* orthorhombic Ag2ClF2 in Fddd: PBEsol density of states N(E) averaged over approximately E_F ± 0.4 eV 0.502 states/eV per atom
* monoclinic intermetallic FePtNi4 in P2/m: r2SCAN lattice parameter a 3.612 Å, length of lattice vector b 3.634 Å, lattice parameter c 5.639 Å, mass density 11.51 g/cm3, avg. NN distance r_NN 2.500 Å, mean interatomic distance between iron and its 12 nearest neighbouring atoms 2.568 Å
* orthorhombic intermetallic Ti6SnPb in Amm2: SOGGA11 (remark: doubtful: it includes the strain energy of another functional's geometry) alloy formation enthalpy from the Cmcm parent compounds Ti3Sn and Ti3Pb 0.482 meV atom⁻¹
* anti-K2NiF4-type K4OBr2 (100), 10.2 Å thin film: HSE06 γ_surf 0.18 J/m²
* Y6PtIn2 in P-62m, Ge substituting for In, 1 in 6: AM05 (remark: doubtful: it includes the strain energy of another functional's geometry) substitution energy -0.79 eV
* hexagonal chromium nitride (CrN) in P6_3/mmc, (11-20) facet, 4.0 Å thin film: LDA density of states N(E) averaged over approximately E_F ± 0.2 eV 0.761 states/eV per atom
* trigonal sodium silver cadmium selenide (NaAgCdSe2) in P3m1, (11-20) facet, 8.7 Å thin film: PBEsol electron affinity 3.83 eV
* monoclinic Ga8P3As5 in P2, neutral antisite P on the As sublattice (site 2 of 3), periodic cell with 32 atoms: LDA calculated largest energy gap near the Fermi level 0.792 eV, calculated gap between the highest occupied and lowest unoccupied levels 0.792 eV
* triclinic Cd4Mg2Te3Se3 in P1: r²SCAN0 (remark: doubtful: it includes the strain energy of another functional's geometry) alloy formation enthalpy from the Cc parent compounds MgCd2Te3 and MgCd2Se3 11.3 meV atom⁻¹
* monoclinic rubidium iridium oxide (Rb4IrO4) in C2/m: PBEsol E_form -1.21 eV/atom
* AlB2-type ScB2 in P6/mmm: r2SCAN average volume per atom 10.1 Å³/atom; vs experiment: volume = 10.08 Å³/atom (diffraction)
* rhombohedral yttrium platinum silicide (Y2Pt6Si) in R-3m, (0001) facet, 11.5 Å thin film: r2SCAN density of states N(E) averaged over approximately E_F ± 0.2 eV 0.376 states/eV per atom
* orthorhombic Al4SrBaS4Se4 in C222: PET-OMAD-S+D3(BJ) (machine-learned potential) G_Hill 22.94 GPa, aggregate Young's modulus Y (VRH) 57.52 GPa, ω_max(Γ) of the simulation cell 479.6 1/cm, alloy formation enthalpy from the Cccm parent compounds BaAl2S2Se2 and SrAl2S2Se2 3.141 meV atom⁻¹, ν_H 0.254, aggregate compressional wave velocity V_P 4.288 km/s
* tetragonal intermetallic Y5ScAl4 in P4/mmm: PET-MAD-S 1.6 (machine-learned potential) G_Hill 37.43 GPa, aggregate Young's modulus Y (VRH) 91.82 GPa, elastic stiffness coefficient c11 87.24 GPa, elastic stiffness coefficient c12 38.47 GPa, elastic stiffness coefficient c13 43.58 GPa, elastic stiffness coefficient c33 77.88 GPa
* tetragonal intermetallic MgCu4Zn3 in P4/mmm, neutral vacant Zn site (site 2 of 3), periodic cell with 32 atoms: r2SCAN (remark: doubtful: the result may have an error that comes from the set-up or the analysis) average outward displacement of the defect's nearest neighbors -0.001 Å
* orthorhombic intermetallic Au2In2Bi (100) in Cmc2_1, 8.6 Å thin film: HSE06 calculated energy gap 0.00 eV
* rhombohedral Y8CN3 in R-3m, Ta at the Y position (next to 3 N), on 1 of 32 sublattice sites: r2SCAN density of states N(E) averaged over approximately E_F ± 0.4 eV 0.686 states/eV per atom
* tetragonal intermetallic Ta2Ru5Co in P4/mmm: PBEsol bulk modulus K 299 GPa
* hexagonal rubidium lead arsenide (RbPbAs) in P6_3mc, neutral vacant Pb site, periodic cell with 24 atoms: PBEsol (remark: doubtful: the moment doesn't fit the electron count, so bands are partly filled on this k-mesh) calculated gap between the highest occupied and lowest unoccupied levels 0.000 eV
* NiCu2Zn3 in P-3m1, (10-10) surface, 10.6 Å film: r2SCAN avg. NN distance r_NN 2.435 Å, slab thickness between the outermost nuclei 9.216 Å, separation of the closest pair of atoms 2.350 Å
* rhombohedral intermetallic RhPt3Al4 in R3: r2SCAN lattice parameter a 6.869 Å, lattice parameter c 8.417 Å
* trigonal intermetallic AgAl5 in P-3m1: PBEsol bulk modulus K 89 GPa
* orthorhombic Ga2In6As4SbP3 in Fmm2: CAM-B3LYP (remark: doubtful: it includes the strain energy of another functional's geometry) alloy formation enthalpy from the Pmm2 parent compounds In3GaAs2Sb2 and In3GaAs2P2 6.152 meV atom⁻¹
* rhombohedral intermetallic TiTa2Ru4Al (11-20) in R-3m, 8.7 Å thin film: HSE06 E_vac − E_F 4.64 eV